{"formula": "beta-cuprous chloride", "expt.": "CuCl (F-43m): bulk modulus 38.1 GPa (powder, high-pressure neutron diffraction)", "xc": "GFN1-xTB (tight binding)", "bulk elastic modulus [GPa]": 59}
{"formula": "yttrium(III) bromide", "sg": "Pm-3m", "xc": "GGA-PBEsol", "bulk elastic modulus [GPa]": 32}
{"formula": "Ga3V3N8", "sg": "P-6", "xc": "PET-OMAD-S (machine-learned potential)", "bulk elastic modulus [GPa]": 157}
{"formula": "NbSi2C3", "sg": "I-4m2", "xc": "PET-OMat-S (machine-learned potential)", "bulk elastic modulus [GPa]": 191}
{"formula": "Pt", "sg": "Fm-3m", "expt.": "bulk modulus 276.4 GPa (300 K, Vinet fit, shock compression)", "xc": "GGA-PBEsol", "bulk elastic modulus [GPa]": 290}
{"formula": "SnBeSe2", "sg": "R-3m", "xc": "GGA-PBE", "remark": "doubtful", "bulk elastic modulus [GPa]": 69}
{"formula": "Cd2SeTe", "sg": "P3m1", "xc": "AM05", "bulk elastic modulus [GPa]": 46}
{"formula": "TiWO4", "sg": "Pc", "xc": "SevenNet-l3i5 (machine-learned potential)", "bulk elastic modulus [GPa]": 150}
{"formula": "SnGe2Si7", "sg": "R3m", "xc": "GFN1-xTB (tight binding)", "bulk elastic modulus [GPa]": 77}
{"formula": "Cd2Zn3S4Se", "sg": "R3m", "xc": "PET-OMAD-S (machine-learned potential)", "bulk elastic modulus [GPa]": 65}
{"formula": "face-centered cubic copper", "expt.": "bulk modulus 137 GPa", "xc": "optB86b-vdW", "bulk elastic modulus [GPa]": 149}
{"formula": "Al4AsSb3", "sg": "P-43m", "xc": "r²SCAN", "bulk elastic modulus [GPa]": 60}